Simulation summary

PBEsol run on CsLi2TeBr (space group I4mm, tetragonal) finished: εs = 8.9
HSE06 run on CuAgZnSnS4 (space group I-4) finished: computed E_gap = 1.45 eV; vs lab value: CuAgZnSnS4 (I-4): band gap 1.57 eV (film, reflectance)